Calculated properties

[HSE03] monoclinic Cd₅Ge₃O₈ in Cm: calculated band gap = 0.63 eV
[PBEsol] orthorhombic ordered SrHf₀.₅Ti₀.₅O₃ in Amm2, (010)-plane biaxial strain: -2.4%: hole mass (harmonic mean over directions) = 1.221 m_e, mean in-plane stress, positive in tension = -8.450 GPa
[Tersoff (force field)] SiO2 in P6222, +1.2% biaxial strain in the (10-10) plane: volume = 14.4 Å³/atom [measured: unstrained SiO2 (P6222): volume = 13.23 Å³/atom (diffraction)]
[PBE] tetragonal AlN₃Sc₂ in I4/mmm: bulk modulus = 202 GPa
[MACE-MPA-0 (machine-learned potential)] tetragonal CoMg₂O₄Zn in P4mm (remark: not the ground state): shear modulus (Hill average) = 76.18 GPa, Young's modulus (Hill average) = 196.2 GPa, elastic constant C11 = 279.7 GPa, elastic constant C12 = 79.30 GPa, elastic constant C13 = 116.0 GPa, elastic constant C33 = 207.2 GPa
[GFN1-xTB (tight binding)] bcc Sn in Im3̄m: energy relative to the P63/mmc structure = -1163 meV/atom
[HSEsol] cubic Br₆K₂Se: calculated smallest direct gap = 2.894 eV
[PET-OMat-S (machine-learned potential)] In2GaP3 in P3m1: formation energy = -0.27 eV/atom
[PBEsol] trigonal Co₂NiSi₆ in P3̄m1, under an applied pressure of 4 GPa: density of states within about 0.2 eV of the Fermi level = 0.213 states/eV per atom
[PBE] orthorhombic MoO₄Sn in Cmmm, under +1.2% shear between [010] and [100]: mean distance to the nearest neighbour = 2.041 Å, shortest distance from O to its first shell of neighbours = 2.005 Å, longest distance from O to its first shell of neighbours = 2.092 Å
[PET-OMat-S (machine-learned potential)] trigonal Ga₂InN₃ in P3m1, (0001)-plane biaxial strain: +2%: volume = 13.6 Å³/atom
[r²SCAN+D3(BJ)] rhombohedral ordered Ga₀.₂Al₀.₈Sb in R3m: lowest optical phonon at the zone centre (negative if imaginary) = 36.96 cm⁻¹
[LDA] tetragonal FeGa₃ in P4₂/mnm, lattice fixed to that of OsGa₃: calculated band gap = 0.56 eV
[PBE+D3(BJ)] Sb2Te3 in R-3m, -3% biaxial strain in the (0001) plane: strain normal to the (0001) plane = 3.217 %
[PBE] hexagonal O₄SiTi in P6₃, lattice fixed to that of GeSiO₄ (remark: doubtful): electron effective mass = 4.04 m_e
[vdW-DF-cx] rutile WO2 in P42/mnm: formation energy = -2.07 eV/atom [measured: WO2 (P21/c): formation enthalpy = -570 kJ/mol (298 K)]